Calculated properties

InGaO$_3$ (Cm)
functional: RPBE
remark: doubtful: it includes the strain energy of another functional's geometry
formation energy per atom: -1.41 eV/atom

CoNiGeSi(010) surface (Pmc2$_1$), 11.6 Å thick film
functional: DFT (PBEsol)
avg. NN distance r$_{NN}$: 2.257 Å
slab thickness d between the centres of the outermost atoms: 10.38 Å
shortest interatomic distance d$_{min}$: 2.191 Å

Zn3STe2 (P3m1), (11-20) surface, 8.3 Å film
functional: rSCAN
computed lowest direct band-gap energy E$_{dir}$: 2.293 eV

ilmenite-type MgMnO$_3$, neutral magnesium-site vacancy, 40-atom supercell
functional: DFT (PBEsol)
remark: doubtful: the moment doesn't fit the electron count, so bands are partly filled on this k-mesh
computed largest spacing between adjacent energy levels near the Fermi level: 1.258 eV
computed energy gap between occupied and unoccupied states: 0.000 eV

In2AlSb3 (P3m1), (11-20) surface, 9.1 Å film
functional: SCAN
computed band gap: 0.87 eV

MgY$_2$NiAg (Cmmm)
functional: PET-OMat-S (machine-learned potential)
formation energy per atom: -0.37 eV/atom

Li4PbSe2I2 (P4/mmm), S substituting for I (8-fold site), 25% S
functional: DFT (PBE)
unit-cell parameter a: 4.688 Å
c-axis length: 10.73 Å
mean dopant–neighbour distance over the 8 closest atoms: 2.611 Å
volumetric strain based on volume per atom: -7.887 %

In$_4$Te$_2$SeS, isolated sheet
functional: DFT (r2SCAN)
conduction band minimum below the vacuum level: 4.17 eV

alpha-GeSe, isolated sheet, 3 monolayers
functional: DFT (LDA)
conduction band minimum below the vacuum level: 3.92 eV
experiment: GeSe (Pnma): electron affinity 4.27 eV (ionisation energy less the band gap)

Li$_2$GeO$_3$(100) surface (Cmc2$_1$), 9.6 Å thick film
functional: SevenNet-l3i5 (machine-learned potential)
E$_{surf}$: 0.56 J/m2

MnNi2Ge2 (Cmcm), (001) surface, 14.4 Å film
functional: DFT (PBE)
remark: doubtful
N(E) within ~0.2 eV of E$_F$: 1.450 states/eV per atom

rutile IrO$_2$, fluorine-for-oxygen substitution, 1/16 substitution
functional: DFT (PBEsol)
N(E) within ~0.4 eV of E$_F$: 0.457 states/eV per atom

Li$_2$CoTiO$_4$(010) surface (C2/m), 5.9 Å thick film
functional: hybrid DFT (HSE06)
computed band gap: 3.74 eV

Ni$_2$GeSi(110) surface (Pmm2), 4.6 Å thick film
functional: DFT (PBE)
avg. NN distance r$_{NN}$: 2.350 Å
slab thickness d between the centres of the outermost atoms: 2.662 Å
shortest interatomic distance d$_{min}$: 2.317 Å

trigonal Pt₂SSeTe₂ (P3m1)
functional: DFT (LDA)
remark: doubtful: it includes the strain energy of another functional's geometry
formation energy per atom: -0.39 eV/atom

wurtzite InAs
functional: SevenNet-l3i5 (machine-learned potential)
formation energy per atom: -0.24 eV/atom
experiment: InAs (F-43m): formation enthalpy -58.6 kJ/mol (298 K)

half-Heusler MnAuSb, iron-for-manganese substitution, 1/8 substitution
functional: DFT (PBEsol)
remark: not the ground state
substitution energy E$_{sub}$: 0.84 eV

BiSb3Se3Te3 (Pm), sheet, 2 layers
functional: PBE+D3(BJ)
cleaving energy: 0.45 J/m2

LaCu2Pt3 (Cmmm)
functional: DFT (PBEsol)
atomic volume: 17.0 Å³ per atom

delta-AuSn (P6$_3$/mmc), lead-for-tin substitution, 1/16 substitution
functional: TPSS
remark: doubtful
N(E) within ~0.4 eV of E$_F$: 0.331 states/eV per atom

Na$_2$BrF(110) surface (P4/mmm), 5.6 Å thick film
functional: HSE06@PBE
ionisation energy: 8.10 eV

Co$_3$Ir (Pm$\bar{3}$m)
functional: DFT (r2SCAN)
remark: doubtful
atomic volume: 12.1 Å³ per atom

In$_2$GaP$_2$As(100) surface (Imm2), 6.2 Å thick film
functional: DFT (LDA)
remark: doubtful: it includes the strain energy of another functional's geometry
E$_{surf}$: 0.85 J/m2

Au$_3$TaS$_2$Te$_2$ (Cmm2), arsenic-for-sulfur substitution, -0.8% biaxial strain in the (010) plane (indexed on the ordered cell), 1 in 8
functional: DFT (LDA)
unit-cell parameter a: 8.106 Å
unit-cell parameter b: 8.753 Å
c-axis length: 5.881 Å
mean dopant–neighbour distance over the 4 closest atoms: 2.499 Å
volumetric strain based on volume per atom: 0.008 %